Task: estimate the MS2 result for Ba4Ru3O10 (Cmce, No. 64).
Answer: elastic stiffness coefficient c33 160 GPa, elastic stiffness coefficient c44 50.4 GPa and elastic stiffness coefficient c66 42.7 GPa

Q: What does HSE06+D3 give for Li2GeO3 (Cmc21)?
A: The elastic stiffness coefficient c33 is 146 GPa, the elastic stiffness coefficient c44 is 58.8 GPa and the elastic stiffness coefficient c66 is 39.3 GPa.

Q: What does r2SCAN+rVV10 give for chalcopyrite silver gallium selenide?
A: The elastic stiffness coefficient c33 is 68.3 GPa, the elastic stiffness coefficient c44 is 14.8 GPa and the elastic stiffness coefficient c66 is 26.6 GPa.
As measured, it has a C33 of 70.7 GPa (inelastic neutron scattering), a C44 of 21.2 GPa (inelastic neutron scattering) and a C66 of 24.7 GPa (inelastic neutron scattering).

Task: estimate the B3LYP result for crocoite (lead chromate).
Answer: elastic stiffness coefficient c33 44.7 GPa, elastic stiffness coefficient c44 21.7 GPa and elastic stiffness coefficient c66 15.8 GPa

Task: estimate the r2SCAN+D4 result for diamond cubic silicon (Fd-3m, No. 227).
Answer: elastic stiffness coefficient c33 169 GPa, elastic stiffness coefficient c44 81.9 GPa and elastic stiffness coefficient c66 81.9 GPa
Measurements on Si (Fd-3m) find a C33 of 165.7 GPa (single crystal, literature standard; sample axes, axes 1 and 2 not cube axes) and a C44 of 80 GPa (cubic, single crystal, 298 K, adiabatic).

Task: estimate the LDA result for GdFeO3 (gadolinium orthoferrite) (Pnma, No. 62).
Answer: elastic stiffness coefficient c33 324 GPa, elastic stiffness coefficient c44 83.4 GPa and elastic stiffness coefficient c66 113 GPa

Task: estimate the revTPSS result for pyrope garnet Mg3Al2Si3O12.
Answer: elastic stiffness coefficient c33 286 GPa, elastic stiffness coefficient c44 88.4 GPa and elastic stiffness coefficient c66 88.4 GPa
Measurements on it find a C44 of 90 GPa (pyrope, garnet, single crystal, 298 K).

Task: estimate the optB86b-vdW result for zinc-blende CuCl (F-43m).
Answer: elastic stiffness coefficient c33 61.9 GPa, elastic stiffness coefficient c44 10.0 GPa and elastic stiffness coefficient c66 10.0 GPa
Experiment gives it a C44 of 15.35 GPa (sphalerite).

Task: estimate the RPBE result for Ti2InC (P63/mmc, No. 194).
Answer: elastic stiffness coefficient c33 227 GPa, elastic stiffness coefficient c44 79.7 GPa and elastic stiffness coefficient c66 104 GPa

Task: estimate the r2SCAN result for zinc-blende aluminum arsenide (F-43m, No. 216).
Answer: elastic stiffness coefficient c33 117 GPa, elastic stiffness coefficient c44 58.3 GPa and elastic stiffness coefficient c66 58.3 GPa
In the lab, AlAs (F-43m) shows a C44 of 59.5 GPa (zinc blende, 300 K).

Task: estimate the vdW-DF3-opt2 result for rock-salt sodium bromide.
Answer: elastic stiffness coefficient c33 49.7 GPa, elastic stiffness coefficient c44 10.2 GPa and elastic stiffness coefficient c66 10.2 GPa
In experiments on it, the C44 is 10.15 GPa (single crystal, 298 K).

Q: What does rVV10 give for rhombohedral perovskite praseodymium aluminate?
A: The elastic stiffness coefficient c33 is 390 GPa, the elastic stiffness coefficient c44 is 114 GPa and the elastic stiffness coefficient c66 is 110 GPa.